At the AM05 level, the (110) surface of LiAlH4 (space group P-43m) (8.5 Å film) shows an ionization potential of 6.4 eV.
At the LAK level, a two-dimensional crystal of MgFeClBr<sub>3</sub> shows a net magnetic moment of 0.7 μB per atom.
According to HSE06, a (010)-oriented film of SrCaH<sub>4</sub> (about 14 Å thick (on the ordered crystal's own axes), with F for the outermost H) has a computed smallest direct gap of 3.462 eV.
According to optB86b-vdW, a two-dimensional crystal of HfZrS<sub>2</sub>Se<sub>2</sub> (space group C2/m, no. 12) (1 layer) has an electron affinity of 5.4 eV.
At the PBEsol level, WPN (space group P3m1, no. 156) shows a bulk modulus of 261 GPa.
At the PBE level, m-zirconia(010) (5.2 Å film) shows an ionization potential of 3.8 eV.
At the PBEsol level, Pd2CoCuIn8 (space group P422) shows a density of states within about 0.4 eV of the Fermi level of 0.513 states/eV per atom.
At the PBE level, B1 scandium nitride(001) (13.6 Å film) shows a work function of 3.6 eV.
At the PBEsol level, Cl<sub>O</sub> (next to 2 Ta and 1 W) in TaWO<sub>4</sub> (space group Cmmm, no. 65) (1 in 16) (remark: doubtful: the cell isn't fully relaxed) shows a density of states within about 0.4 eV of the Fermi level of 0.460 states/eV per atom.
At the PBE level, Y<sub>2</sub>ScInN<sub>4</sub>(100) (space group I-4m2, no. 119) (4.8 Å film) shows a surface energy of 0.8 J/m².
At the optB88-vdW level, Ti<sub>5</sub>AlI<sub>2</sub> (space group I4/mmm, no. 139) (remark: doubtful: it includes the strain energy of another functional's geometry) shows a formation energy of -0.5 eV per atom.
At the LDA level, c-silicon(111) (18.8 Å film, hydrogen-capped) shows a surface energy relative to the bulk and H2 molecules of 0.017 J/m².
According to PBE, Ta<sub>2</sub>NbC<sub>3</sub>(10-10) (space group P-3m1, no. 164) (5.5 Å film) has a mean distance to the nearest neighbour of 2.047 Å, a distance between the film's outermost nuclei of 4.313 Å and a shortest distance between two atoms of 2.013 Å.
According to PBE, a (001)-oriented film of iron (about 7 Å thick, with Ti for the outermost Fe) (remark: doubtful) has a net magnetic moment of 0.8 μB per atom.
According to PET-MAD-S 1.6+D3(BJ) (machine-learned potential), In5GaSe6 (space group Cm) has a volume of 28 Å³ per atom.
According to PBEsol, neutral O<sub>i</sub> in ScGaN<sub>2</sub> (space group P3m1, no. 156) (36-atom cell) has a computed widest gap near the Fermi level of 1.904 eV and a computed gap between filled and empty levels of 1.904 eV.
According to PBEsol, the (110) surface of HfNF (space group F-43m) (9.1 Å film) has an ionization potential of 5.0 eV.
At the PBEsol level, In<sub>Mg</sub> in tetragonal magnesium fluoride (1 in 8) shows a net spin moment of the cell of 0.926 μB and a largest spin moment on one atom of 0.160 μB.
According to PBE+D3(BJ), Mg<sub>3</sub>ZnSi<sub>4</sub>O<sub>12</sub> (space group C2, no. 5) has a mean electron effective mass of 0.44 electron masses.
At the PBEsol level, thallium(111) (space group Im-3m, no. 229) (12.6 Å film) (remark: doubtful: it includes the strain energy of another functional's geometry) shows a surface energy of 0.4 J/m². Measurements on Tl (phase not stated) find a mean surface energy of 0.56 J/m² (553 K).
At the PBE0@PBE level, aluminum nitride(001) (space group Fm-3m, no. 225) (4.0 Å film) shows a computed band gap of 4.8 eV. In experiments on bulk AlN (P63mc), the band gap is 6.1 eV (direct).
At the PBEsol level, MgCd<sub>7</sub>S<sub>4</sub>Te<sub>2</sub>Se<sub>2</sub> (space group Pm, no. 6) shows a density of 5.092 g/cm³, a mean distance to the nearest neighbour of 2.568 Å, a lattice constant a of 6.984 Å, a lattice constant b of 4.278 Å, a lattice constant c of 14.76 Å and a β of the conventional cell of 90.02 °.
At the MACE-MPA-0 (machine-learned potential) level, GeMgO6SnZn (space group #146) shows an energy of mixing from MgZnSn2O6 and MgZnGe2O6 in the R3 structure of 19.33 meV/atom.
At the rev-vdW-DF2 level, WC-type niobium nitride(11-20) (7.3 Å film) (remark: doubtful: it includes the strain energy of another functional's geometry) shows a surface energy of 3.3 J/m².
At the PBE level, NbVO<sub>5</sub> (space group Pmn2<sub>1</sub>, no. 31) (remark: without LO-TO splitting) shows a highest zone-center phonon frequency of 974 cm⁻¹.
At the HSE06@PBE level, a sheet of SbBr3 (space group C2/m) (2 layers) shows a computed band gap of 3.1 eV.
At the PET-MAD-S 1.6 (machine-learned potential) level, antifluorite Mg2Ge (space group Fm-3m) shows a bulk modulus of 55 GPa. Experiment gives it a bulk modulus of 54.6 GPa (single crystal, from measured single-crystal elastic constants).
At the PBE level, neutral v<sub>Si</sub> in GeSiO<sub>4</sub> (space group C222<sub>1</sub>, no. 20) (24-atom cell) shows a net spin moment of the cell of 4 μB.
At the r2SCAN+D3(BJ)-ATM level, SnGeS<sub>4</sub> (space group I4<sub>1</sub>/a, no. 88) shows a volume of 24 Å³ per atom.
At the MACE-MPA-0 (machine-learned potential) level, YScAl<sub>2</sub>O<sub>6</sub> (space group R32, no. 155) (remark: doubtful: the cell and its end members may not have kept one structure) shows an energy of mixing from YAlO3 and ScAlO3 in the R-3c structure of 14.75 meV/atom.
According to PBE, Ta<sub>2</sub>WMo<sub>2</sub> (space group C2/m, no. 12) has a formation energy of -0.1 eV per atom.
At the LDA level, the (101) surface of CuO (space group P42/mmc) (10.0 Å film) shows a work function of 5.7 eV. Measurements on CuO (C2/c) find a work function of 5.34 eV (photoelectric threshold of semiconductor, surface possibly not fully clean).